First-principles data

r²SCAN predicts that La2O2(SeO4) in C2/c has a stiffness matrix element C46 of -3.0 GPa.
r²SCAN predicts that YMgSn2 in I-42m has a Fermi-level density of states of 0.19 per eV per atom.
r²SCAN predicts that Mg2Au2In in P4/mbm has a principal component of the electric field gradient at the magnesium site of 1.31 ×10²¹ V/m², an EFG asymmetry (Mg) of 0.48, an unsigned quadrupole coupling constant (QCC) of Mg of 6.31 MHz, a highest ν_NQR(Mg) of 1.82 MHz, a principal component of the electric field gradient at the indium site of 12.0 ×10²¹ V/m² and an EFG asymmetry (In) of 0.00.
r²SCAN predicts that Cu4BrCl5 in Pmmn has a shortest Cu–Cl bond length of 2.23 Å and a shortest Cu–Br bond length of 2.40 Å.
r²SCAN+rVV10 shifted to the HSE06 gap predicts that MgCl2·2H2O in C2/m has a long-wavelength index of refraction of 1.60, a high-frequency dielectric constant ε∞ of 2.57, a refractive index n (λ = 589 nm) of 1.62, a static electronic birefringence of 0.076, a Δn(589 nm) of 0.077 and an Abbe number of 60.
r²SCAN shifted to the HSE06 gap gives CaP4O11 in Cmce an energy at which direct absorption first reaches 1 per micrometre of 8.24 eV, a theoretical offset of the absorption onset above the band gap of 0.83 eV, an energy at which direct absorption first reaches 10 per micrometre of 9.30 eV, an α_dir(589 nm) of 0.00 per μm and a maximum theoretical PV efficiency for a 0.5-micrometer-thick absorber (direct absorption only) of 0.0 %.
r²SCAN gives CaCuSi in Imm2 a stiffness matrix element C11 of 170 GPa, a stiffness matrix element C12 of 33.4 GPa, a stiffness matrix element C13 of 52.9 GPa, a stiffness matrix element C22 of 133 GPa, a stiffness matrix element C23 of 44.9 GPa and a stiffness matrix element C33 of 109 GPa.
r²SCAN+rVV10 gives K7NbAs4 in Pmn21 an average volume per atom of 31.7 Å³/atom. When K7NbAs4 (Pmn21) is measured, the volume is 32.32 Å³/atom (diffraction).
r²SCAN predicts that K5HF4 in R-3m has a shortest K–F bond length of 2.67 Å and a shortest K–H bond length of 2.76 Å.
r²SCAN gives Na2PbTeO6 in Pnn2 a density of states effective mass for electrons of 0.41 m_e, a conduction-band effective DOS at 300 K of 6.6e+18 cm^-3, an energy distance from the lowest conduction band to the next of 1.47 eV, a mh of 4.5 m_e, a DOS effective mass m*_DOS (holes) of 7.4 m_e and a hole effective density of states (Nv) at 300 K of 5.1e+20 cm^-3.
r²SCAN gives CuCrS2 (copper chromium disulfide) in R3m a shear modulus of 47.4 GPa, a Young's modulus E of 123 GPa, a transverse contraction ratio of 0.30, a calculated density of 4.57 g/cm³, a bulk modulus of 99.4 GPa and a universal anisotropy index A^U of 0.32.
r²SCAN gives VPd14Sn in P4/mmm a formation energy of -0.20 eV atom⁻¹.
r²SCAN+rVV10 predicts that C15H7NO3S in P-1 has a density of states effective mass for electrons of 6.8 m_e, a conduction-band effective DOS at 300 K of 4.4e+20 cm^-3, an energy distance from the lowest conduction band to the next of 0.03 eV, a mh of 8.4 m_e, a DOS effective mass m*_DOS (holes) of 7.8 m_e and a hole effective density of states (Nv) at 300 K of 5.5e+20 cm^-3.
r²SCAN+U gives HfV2MoO6 in R3 a formation energy of -2.68 eV atom⁻¹.
r²SCAN predicts that Sc4Rh2Zn in R-3m has a formation energy of -0.68 eV atom⁻¹.
r²SCAN+rVV10 predicts that Na5I4Br in I4/mmm has a number of electrons in occupied 5p states per I atom of 5.7, a mean energy of the filled iodine 5p states measured from the valence band edge of -0.96 eV, a number of electrons in occupied 4p states per Br atom of 5.7 and a mean energy of the filled bromine 4p states measured from the valence band edge of -1.40 eV.